B2 AuZn (Pm-3m, #221) | OFR2 | volume 15.4 Å³/atom; vs experimental value: volume 16.23 Å³/atom (diffraction)
Al3B3As4Sb2 (P3m1), -0.75% biaxial strain in the (0001) plane | PBEsol | lowest optical phonon at the zone centre (negative if imaginary) 36.77 cm⁻¹
Ba2BN2H (R-3m, #166) | LDA | formation energy -1.20 eV/atom
stannite Ag2CoSnS4, biaxial ε∥ = +1.6%, (100) plane | r2SCAN | net magnetic moment 0.00 μB/atom